DFT results

Crystal, Space group, System, Method, Remark, Result, observed
BaAg₂Ga₃, #191, keeping the BaAg₂Sn₃ lattice, LDA, -, DOS near EF (about ±0.2 eV) 0.504 states/eV per atom, -
MgCuZn2Se4, I-42m, -, r2SCAN+SOC, "doubtful: the average over energy may be far from the value at the Fermi level itself, and can even change the other way", DOS near EF (about ±0.2 eV) 0.651 states/eV per atom, -
ScGaO3, R-3c, -, HSE, -, CBM effective mass 1.36 m_0, -
AgAl₄, #139, -, r²SCAN, -, lattice constant a 2.857 Å; c lattice constant 19.80 Å; density 4.432 g cm⁻³; average nearest-neighbour interatomic distance 2.822 Å, -
Mn3W3Si2, R32, -, r²SCAN, "doubtful: a missing or small moment may come from starting with too little spin, or none", mixing energy relative to Mn₃Si and W₃Si in the Pm3̄n structure 61.34 meV per atom, -
B2PSb, R3m, +3% biaxial strain in the (0001) plane, GGA-PBEsol, -, frequency of the lowest Γ-point optical mode (negative values denote imaginary frequencies) 145.7 cm⁻¹; Tr(κL)/3 at 300 K 102.4 W/(m K); lattice thermal conductivity κ⊥ (normal to c) at 300 K 102.1 W/(m K); c-axis phonon thermal conductivity κph at T = 300 K 103.0 W/(m K); orientation-averaged phonon thermal conductivity at 300 K for isotopically pure material 113.6 W/(m K), -
PtNi₄Al₅, #123, -, PET-OMat-S (machine-learned potential), -, average volume per atom 12.6 Å³ per atom, -
VPt₃, #221, uniaxially strained by -2% along [111], PET-OMat-S (machine-learned potential), -, average volume per atom 14.9 Å³ per atom, unstrained VPt3 (Pm-3m): volume 14.59 Å³/atom (diffraction)
AgHg₂ScSe₄, #121, -, SOGGA, without LO-TO splitting, highest Γ-point phonon frequency 266 cm⁻¹, -
AlB₃P₂As₂, #156, +2% equibiaxial strain in (0001), PET-OMat-S (machine-learned potential), -, average volume per atom 15.1 Å³ per atom, -
BaSrI2Br2, Pmn21, -, GGA-PBEsol, -, longitudinal sound speed in the polycrystalline material 3.050 km s⁻¹; polycrystalline transverse sound velocity 1.612 km s⁻¹; θD from elastic constants 165.7 K, -
Zn₅S₂SeTe₂, #160, -, Stillinger-Weber (force field), -, Hill shear modulus 35.41 GPa; E_VRH 94.56 GPa; elastic stiffness constant C11 169.3 GPa; elastic stiffness constant C12 84.71 GPa; elastic stiffness constant C13 61.53 GPa; elastic stiffness constant C33 124.0 GPa, -
Pb₄CdTe₂Se₃, #8, -, HSE, -, theoretical bandgap 1.03 eV, -
Cd₃Hg₅S₆Se₂, #156, -, r²SCAN, -, average volume per atom 26.6 Å³ per atom, -
VMoS4, Pm, -, optB88-vdW, -, heat of formation -1.07 eV atom⁻¹, -
Sr2Ni2Si5Ge, Amm2, at 6 GPa, HSE, -, DOS near EF (about ±0.2 eV) 0.239 states/eV per atom, -
ScPt₆Al, #123, -, GGA-PBEsol, -, bulk modulus B 240 GPa, -
WPtRu, #129, -, LDA, -, average volume per atom 14.5 Å³ per atom, -
AlSbO₃, #160, -, r²SCAN, doubtful: two programs disagree under PBEsol, density 5.761 g cm⁻³, -
Cd2Zn3SeTe4, R3m, -, PET-OMAD-S+D3(BJ) (machine-learned potential), without LO-TO splitting, highest Γ-point phonon frequency 209 cm⁻¹, -
Mg₂RhAl₃, #194, -, PET-OMat-S (machine-learned potential), -, heat of formation -0.44 eV atom⁻¹, -
chalcopyrite BeSiAs₂, #122, -, evGW0@r2SCAN, -, theoretical Eg^dir 1.693 eV, -
Sr₂PbSe₃, #164, -, GGA-PBEsol, -, heat of formation -1.54 eV atom⁻¹, -
Ta2NbIr, Fm-3m, -, r²SCAN, -, average volume per atom 16.7 Å³ per atom, -
HgF₂ (mercury(II) fluoride), #62, -, optB88-vdW, without LO-TO splitting, highest Γ-point phonon frequency 373 cm⁻¹, -
famatinite Cu₃SbS₄, -, -, r²SCAN, without LO-TO splitting, highest Γ-point phonon frequency 317 cm⁻¹, "Cu3SbS4 (I-42m): highest zone-centre phonon 340 cm⁻¹ (nanostructure, micro-Raman)"
PNO₂F₆, #65, at a pressure of 2 GPa, PBEsol+D3, doubtful: it relaxed to a cell whose proportions differ from the given one's by over 8%; without LO-TO splitting, highest Γ-point phonon frequency 2374 cm⁻¹, -
Nb₂Rh₂BiSb, #115, -, r²SCAN, -, average volume per atom 20.4 Å³ per atom, -
Zn₂SnSeS₃, #8, -, PBEsol+D3, -, heat of formation -0.60 eV atom⁻¹, -
ZnCu₇, #225, -, r²SCAN, -, electron-phonon coupling constant λ 0.158; electron mean free path λ (300 K) 29.67 nm, -
zincblende mercuric sulfide, -, uniaxially strained by +1% along [001], SCAN, -, average volume per atom 25.8 Å³ per atom, unstrained HgS (F-43m): volume 25.05 Å³/atom (diffraction)
D022 NbPd3, I4/mmm, -1% biaxial strain in the (110) plane, r²SCAN, -, relative change in the (110) interplanar spacing 0.851 %, -